Calculated properties

| Formula | Symmetry | Case | Functional | Mean atomic volume [A^3/atom] | experimental value |
|---|---|---|---|---|---|
| TaNbSe | P4mm | P4mm ordered phase, 54% dissimilar pairs | r²SCAN+D3(BJ) | 18.7 | - |
| SrHg2Sn2 | P21/m | - | LDA | 26.0 | - |
| C3H5N3O8 | Cmc21 | biaxially strained by -0.5% in the (001) plane | r²SCAN+D3(BJ) | 9.9 | unstrained C3H5N3O8 (Cmc21): volume = 10.48 Å³/atom (293 K, diffraction) |
| Ag2GeS3 | Cmc21 | uniaxial [010] strain of -3.6% | SOGGA | 21.1 | unstrained Ag2GeS3 (Cmc21): volume = 22.06 Å³/atom (diffraction) |